mBJ predicts that indium vanadate [Cmcm] (geometry optimized with r2SCAN) has a calculated least direct gap of 4.10 eV.
PBE0 predicts that Pb3(B3O7)(NO3) [Pnma] has a calculated band gap of 5.30 eV.
PET-OMATPES (a learned potential that was trained on r2SCAN), at its own relaxed structure and not DFT's gives cementite (Fe3C) [Pnma] a formation energy of 0.14 eV per atom. When Fe3C (Pnma) is measured, the formation enthalpy is 5.98 kcal/mol (orthorhombic, 298 K).
r2SCANh gives rhombohedral potassium iodate [R3m] a static dielectric constant of 9.3. In experiments on KIO3 (P1), the static permittivity is 16.85 (298 K, at 2 MHz).
vdW-DF2 gives zirconium nickel tin half-Heusler a volume of 20.8 Å³ per atom. As measured, it has a volume of 19.04 Å³/atom (diffraction).
r2SCANh predicts that InCdCsTe₃ [C2/c] has a calculated band gap of 2.20 eV. When it is measured, the band gap is 1.78 eV (direct).
vdW-DF3-opt2 predicts that EuLi₂GeS₄ [I-42m] has a net magnetic moment of 0.87 μB per atom.
B3LYP predicts that tetragonal silver thiogallate has a highest phonon at Γ with LO-TO splitting of 374 cm⁻¹.
DFT (r2SCAN) predicts that MgTa2O6 [P42/mnm] has a cohesive energy of 6.99 eV per atom.
r2SCAN+D3 predicts that BiO(IO3) [Pca21] has a volume of 14.8 Å³ per atom. When it is measured, the volume is 14.96 Å³/atom (296 K, diffraction).
HSEsol predicts that RbY(TeO3)2 [Pnma] has a calculated band gap of 4.20 eV.
SCAN predicts that dicalcium cuprate [Immm] has an isotropic shear modulus of 72.2 GPa, an isotropic Young's modulus of 182 GPa, an isotropic Poisson's ratio of 0.262, an elastic constant C11 of 194 GPa, an elastic constant C12 of 39.5 GPa and an elastic constant C13 of 50.6 GPa.
BLYP gives calcium hexaboride [Pm-3m] a volume of 10.3 Å³ per atom. Experiment gives it a volume of 10.21 Å³/atom (diffraction).
revPBE+D3 predicts that M-type hexaferrite barium ferrite (remark: D3 may have made this false) has a lattice constant a of 5.862 Å and a lattice constant c of 23.149 Å. As measured, it has a = 5.876, c = 23.17 Å (magnetoplumbite (M-type), 298 K).
hybrid DFT (HSE06) predicts that AlSb [F-43m] (on the r2SCAN+rVV10 structure) has a calculated band gap of 1.76 eV. When it is measured, the band gap is 1.62 eV (zincblende).
vdW-DF3-opt2 predicts that triclinic copper(II) tungstate has a spin moment of Cu of 0.55 μB. Measurements on CuWO4 (P-1) find an ordered moment of 0.67 μB (for Cu).
HSE06+D3 gives EuBiW2O9 [Pnma] a net magnetic moment of 0.46 μB per atom.
RPBE predicts that 413 MAX phase Ti₄AlN₃ has a formation energy of -1.32 eV per atom.
r2SCAN+D4 gives rock-salt lead(II) telluride an elastic constant C33 of 116 GPa, an elastic constant C44 of 15.4 GPa and an elastic constant C66 of 15.4 GPa. In the lab, it shows a C44 of 13.4 GPa (at 303 K).
optB86b-vdW predicts that gillespite I (FeBaSi₄O₁₀) (remark: in its own antiferromagnetic order) has a net magnetic moment of 0.00 μB per atom.
r2SCAN0 predicts that NiYGe₃ [Cmmm] has a formation energy of -0.61 eV per atom.
vdW-DF3-opt2 predicts that sodium trititanate [P2₁/m] (remark: without LO-TO splitting) has a highest zone-center phonon frequency of 886 cm⁻¹.
HSE06+D3 predicts that barium zinc pyrophosphate [P-1] (remark: of the electrons alone, at long wavelengths) has a refractive index of 1.67 and a birefringence of 0.0419.
DFT (LDA) gives triniobium octabromide [R-3m] a lattice constant a of 6.953 Å and a lattice constant c of 37.892 Å. Experimentally, Nb3Br8 (R-3m) has a = 7.08, c = 38.975 Å (diffraction).
hybrid DFT (HSE06) gives NbS₂Cl₂ [C2/m] (remark: it relaxed far from the starting structure) a lattice constant a of 6.322 Å, a lattice constant b of 11.076 Å, a lattice constant c of 8.117 Å and a cell angle β of 112.72 degrees. Measurements on NbS2Cl2 (C2/m) find a = 6.278, b = 11.091, c = 6.693 Å (crystal structure determination, on the paper's own axes).
LAK, Reuss's bound, as under hydrostatic pressure gives monoclinic zinc tungstate a bulk modulus of 145 GPa. Measurements on it find a bulk modulus of 153 GPa (ultrasonic velocities).
optB88-vdW gives inverse Heusler CoFe₂Si a formation energy of -0.30 eV per atom.
hybrid DFT (HSE06) gives spinel cadmium ferrite (remark: in its own antiferromagnetic order) a net magnetic moment of 0.00 μB per atom.
G0W0 from r2SCAN predicts that Pb₂RbBr₅ [I4/mcm] (geometry optimized at the r²SCAN+rVV10 level) has a calculated least direct gap of 4.91 eV. In experiments on it, the optical gap is 3.51 eV (tetragonal layered, powder, optical absorption spectroscopy).
vdW-DF-cx gives thallium gallium telluride [I4/mcm] a lattice constant a of 8.355 Å and a lattice constant c of 6.825 Å. In experiments on TlGaTe2 (I4/mcm), a = 8.43, c = 6.858 Å (TlSe type, 298 K, X-ray powder diffraction).
BLYP predicts that olivine-type ZnTm₂S₄ has a formation energy of -1.80 eV per atom.
optB86b-vdW gives V₆BaO₁₁ [P6₃/mmc] a formation energy of -2.63 eV per atom.